Calculated properties

Pb2SnRuO6 [P4/mmm], pressure: 12 GPa by revPBE => total magnetic moment per atom 0.1 μ_B/atom
RuMnAl2 [P4/mmm] by GGA-PBEsol (remark: doubtful) => total magnetic moment per atom 0.6 μ_B/atom
Mg3S2Se [P-3m1], +2% biaxial strain in (11-20), no Poisson relaxation by PET-MAD-S 1.6 (machine-learned potential) => total energy per atom referenced to zero strain 8.168 meV atom⁻¹, avg. in-plane stress (+ = tension) 3.369 GPa
LaLuAl2O6 [I-42m], -1.5% biaxial strain in the (001) plane by GGA-PBE => electron band mass 0.73 mₑ
WMoNi6 [P-6m2] by EAM (force field) => mean atomic volume 12 Å³/atom
hexagonal diamond Si by GGA-PBEsol => compression modulus 94 GPa [experiment: Si (diamond, Fd-3m): bulk modulus = 98 GPa]
Fe3Si [Pm-3n] by PET-OMat-S (machine-learned potential) => ΔE_f -0.3 eV per atom [experiment: Fe3Si (Fm-3m): formation enthalpy = -103 kJ/mol (at 298 K, by metal solution calorimetry)]
W2Mo2Se3STe4, two-dimensional crystal, strained +0.5% along both in-plane axes by r²SCAN => calculated band gap 1.3 eV
PdSe2O5 [C2/c], (010) in-plane biaxial strain of -1% by DFT-LDA => total energy per atom referenced to zero strain 0.691 meV atom⁻¹, avg. in-plane stress (+ = tension) -0.964 GPa
FeSi-type RuSi [P213], pressure: 6 GPa by GGA-PBE => lowest Γ-point phonon frequency excluding acoustic modes (imaginary reported as negative) 162.4 cm^-1
Sc2Ti2O7 [C2/m], +0.75% biaxial strain in the (010) plane by GGA-PBE (remark: doubtful) => directionally averaged hole effective mass (harmonic mean) 1.561 mₑ
MgZnO2 [R-3m], (0001) in-plane biaxial strain of +1.5% by rigid-ion Morse (force field) => total energy per atom referenced to zero strain 4.631 meV atom⁻¹, avg. in-plane stress (+ = tension) 5.195 GPa
HfMoSeTe3 [P3m1], (0001) in-plane biaxial strain of -1% by rev-vdW-DF2 => N(E) within ~0.2 eV of E_F 0.354 states/eV per atom, total energy per atom referenced to zero strain 1.511 meV atom⁻¹, avg. in-plane stress (+ = tension) -0.931 GPa
InCl [Cmcm] by HSE06@PBE => calculated band gap 1.2 eV
CdGeAs4P2 [P-6m2] by GGA-PBE => N(E) within ~0.2 eV of E_F 0.418 states/eV per atom
Ag [Fm-3m] by revPBE => average v_F 14.08 10⁵ m/s, polycrystalline shear modulus in the Voigt-Reuss-Hill approximation 25.14 GPa, VRH-averaged elastic modulus E 68.42 GPa, elastic constant C11 95.77 GPa, elastic constant C12 74.88 GPa, elastic constant C44 44.62 GPa [experiment: shear modulus = 30.3 GPa (293 K, isotropic aggregate), Young's modulus = 82.7 GPa (293 K, isotropic aggregate), C11 = 124 GPa (A1, single crystal, 298 K, adiabatic), C12 = 89.7 GPa (single crystal, 293 K, isothermal), C44 = 45.5 GPa (single crystal, 298 K)]
Cs2Pb2Cl3Br3 [P-4m2], pressure: 1 GPa by GGA-PBEsol => electron band mass 0.21 mₑ
ZrVSi2 [Pmn21] by GGA-PBEsol => N(E) within ~0.2 eV of E_F 0.644 states/eV per atom
In3Ga2AlN6 [Cm], -1% uniaxial strain along [001] by SevenNet-0 (machine-learned potential) => total energy per atom referenced to zero strain 0.713 meV atom⁻¹, uniaxial normal stress (compression negative) -1.666 GPa
Ge2Sb2Se2Te3 [Cm], (100) in-plane biaxial strain of +0.75% by GGA-PBEsol => maximum first-shell bond length around selenium 3.282 Å, ε_zz (z normal to the (100) plane) -0.203 %
GeSi3O8 [P312], P312 ordering, 50% unlike pairs by PBE+D3 (remark: doubtful: it includes the strain energy of another functional's geometry) => ΔE_f -2.5 eV per atom
Ta3Nb3Pb2 [R32], (0001) in-plane biaxial strain of +1.2% by PET-OMAD-S (machine-learned potential) => total energy per atom referenced to zero strain 1.897 meV atom⁻¹, avg. in-plane stress (+ = tension) 1.268 GPa
Ba2BiTaO6 [P4/mmm], at 16 GPa by DFT-LDA => volume change -9.076 %
anatase TiO2, (100) in-plane biaxial strain of -1.5% by GFN1-xTB (tight binding) => mean atomic volume 10 Å³/atom [experiment: unstrained TiO2 (I41/amd): volume = 11.36 Å³/atom (diffraction)]
Si3C [R3m], -1% uniaxial strain along [0001] by GGA-PBE => N(E) within ~0.2 eV of E_F 0.178 states/eV per atom, average v_F 6.151 10⁵ m/s, uniaxial normal stress (compression negative) -2.528 GPa
InAlPAs [P3m1] by GGA-PBEsol (remark: without LO-TO splitting) => highest Γ-point phonon frequency 378 cm^-1
SrMgO2 [R-3m] by DFT-LDA => crystal density 4.766 g/cm³, average nearest-neighbour interatomic distance 2.269 Å, unit-cell edge length a 3.273 Å, unit cell dimension c 16.21 Å, average distance from the Mg site to its 6 nearest neighbors 2.208 Å
Y3Mn6NiC2 [P63/mmc] by GGA-PBE => ΔE_f -0.1 eV per atom
ScGaS2Se [P2/m] by GGA-PBE (remark: doubtful) => N(E) within ~0.2 eV of E_F 0.087 states/eV per atom
Ba2ZrTiO6 [I4mm], at the lattice parameters of Pb2ZrTiO6 by GGA-PBEsol (remark: doubtful) => directionally averaged hole effective mass (harmonic mean) 1.208 mₑ
KCuNbN2 [P-4m2], (100) in-plane biaxial strain of +1.6% by GGA-PBE => mean atomic volume 18 Å³/atom
ScAlO3 [Cm], -3.6% uniaxial deformation along [001] by GGA-PBEsol => directionally averaged hole effective mass (harmonic mean) 2.574 mₑ, total energy per atom referenced to zero strain 6.129 meV atom⁻¹, uniaxial normal stress (compression negative) -4.278 GPa